Ni2Cu5 [C2/m], -2% biaxial strain in the (001) plane
functional: PBE
longest Ni–X distance (X = first-shell neighbor): 2.591 Å
out-of-plane strain normal to (001): 2.209 %

TiSi2O6 [C222, No. 21], +3% (001) biaxial strain
functional: PBE
total energy per atom referenced to zero strain: 9.355 meV/atom
⟨σ∥⟩ (tension positive): 3.212 GPa

AlGa3Y2N6 [P3m1, No. 156], constrained to the Sc2Ga3AlN6 lattice
functional: PBE0
theoretical bandgap: 2.75 eV

TiBa2OF6 [Cc, No. 9], +1.5% uniaxial deformation along [010]
functional: PBEsol
remark: doubtful
electron band mass: 4.37 m_0

ScInO3 [R3, No. 146]
functional: MACE-MPA-0 (machine-learned potential)
min. optical phonon freq. at Γ (imag. as negative): 129.8 cm^-1

Co4MoNb [F-43m, No. 216], +3% uniaxial deformation along [111]
functional: PBEsol
a-axis length: 6.614 Å
density: 9.755 g/cm³
average nearest-neighbor distance ⟨dNN⟩: 2.443 Å
shortest Nb–neighbor distance in the first coordination shell: 2.704 Å
longest Nb–X distance (X = first-shell neighbor): 2.873 Å
mean ε_trans: -0.769 %

In2CTe [R3m, No. 160], -1% (0001) biaxial strain
functional: PBEsol
V/N: 24.0 Å3/atom

LiScN2Cl2 [P21/c]
functional: PBEsol
a-axis length: 5.175 Å
cell length b: 6.421 Å
c-axis lattice parameter: 7.062 Å
density: 2.153 g/cm³
average nearest-neighbor distance ⟨dNN⟩: 1.914 Å
conventional unit-cell parameter β: 97.59 degrees

Sn2CGe [P-4m2, No. 115]
functional: LDA
DOS within ~0.2 eV of EF: 0.093 states/eV per atom
polycrystalline shear modulus in the Voigt-Reuss-Hill approximation: 50.02 GPa
VRH Young's modulus: 125.5 GPa
C11: 150.8 GPa
C12: 44.59 GPa
C13: 59.36 GPa

NbSi7C4Ge4 [P3m1, No. 156]
functional: PBE
theoretical bandgap: 0.00 eV

2H-SiC [P63mc], started as wurtzite
functional: SCAN
remark: doubtful: it includes the strain energy of another functional's geometry
energy relative to the P3m1 phase: -889.9 meV/atom

MoWN2 [P-3m1]
functional: r2SCAN
heat of formation: -0.37 eV atom⁻¹

alpha-pentatantalum trisilicide, -0.5% (001) biaxial strain
functional: SevenNet-l3i5 (machine-learned potential)
total energy per atom referenced to zero strain: 0.713 meV/atom
⟨σ∥⟩ (tension positive): -1.450 GPa

MnCdSeTe [Cm, No. 8], -1.5% (001) biaxial strain
functional: PBEsol
net spin moment: 1.25 μB per atom

Ni3Co2Si10 [I4/mmm, No. 139], -4.5% (001) biaxial strain
functional: PBE
DOS within ~0.4 eV of EF: 0.217 states/eV per atom

Sn2Si4CGe5 [P1], +4.5% shear strain between [001] and [010]
functional: GFN1-xTB (tight binding)
total energy per atom referenced to zero strain: 4.956 meV/atom
shear stress τ: 1.600 GPa

Ir6ScBaSi4 [P6/mmm, No. 191], external pressure of 6 GPa
functional: PBEsol
a-axis length: 5.523 Å
c-axis lattice parameter: 7.261 Å
density: 12.54 g/cm³
average nearest-neighbor distance ⟨dNN⟩: 2.526 Å
shortest Sc–neighbor distance in the first coordination shell: 3.189 Å
longest Sc–X distance (X = first-shell neighbor): 3.630 Å

Al3GaB4N8 [Pmm2, No. 25]
functional: LDA
remark: doubtful: it includes the strain energy of another functional's geometry
heat of formation: -0.91 eV atom⁻¹

WZrK2O6 [P4/mmm, No. 123], external pressure of 6 GPa
functional: revTPSS
theoretical bandgap: 0.00 eV

Pd2Lu [I4/mmm, No. 139], constrained to the LuAg2 lattice
functional: LDA
remark: doubtful
Fermi-surface average of vF: 4.125 10⁵ m/s

NbCo2Al [P4/mmm]
functional: SevenNet-0 (machine-learned potential)
min. optical phonon freq. at Γ (imag. as negative): 84.69 cm^-1

rock-salt magnesium monoxide, -1.6% (001) biaxial strain
functional: PBE
static dielectric constant κ: 10.3
observed: unstrained MgO (cubic, Fm-3m): static permittivity = 9.65 (298 K)

dibismuth tritelluride, 2D slab
functional: r2SCAN+D3(BJ)
hole effective mass (harmonic mean over directions): 0.748 m_0

InYN2 [P3m1, No. 156]
functional: PET-MAD-S 1.6+D3(BJ) (machine-learned potential)
V/N: 13.4 Å3/atom

MoNbTaSi6 [P2221, No. 17], P2221 configuration, 0% heteroatomic pairs
functional: PET-OMat-S (machine-learned potential)
energy per atom referenced to the P2 atomic arrangement: -0.014 meV/atom

rubidium ozonide [I4/mcm, No. 140]
functional: SevenNet-l3i5 (machine-learned potential)
remark: without LO-TO splitting
highest optical phonon frequency at Γ: 1000 cm^-1

HfSSe [P3m1, No. 156]
functional: PET-OMAD-S+D3(BJ) (machine-learned potential)
min. optical phonon freq. at Γ (imag. as negative): 113.1 cm^-1

GeSi2O6 [C222, No. 21]
functional: r2SCAN+rVV10
electron band mass: 0.53 m_0

CoCu [P2/m]
functional: MEAM (force field)
V/N: 11.6 Å3/atom

AlScN2 [R-3m, No. 166]
functional: rev-vdW-DF2
theoretical direct band gap: 2.569 eV

trigonal tellurium [P3121, No. 152], [1-100], [11-20] shear strain component = +2.25%
functional: LDA
remark: without LO-TO splitting
highest optical phonon frequency at Γ: 126 cm^-1
observed: unstrained Te (P3221): highest zone-centre phonon = 141 cm⁻¹ (Raman at room temperature)

MoCSi [I4mm, No. 107]
functional: PET-MAD-S 1.6 (machine-learned potential)
remark: doubtful: the cell is unstable against strain in DFT
bulk modulus B0: 216 GPa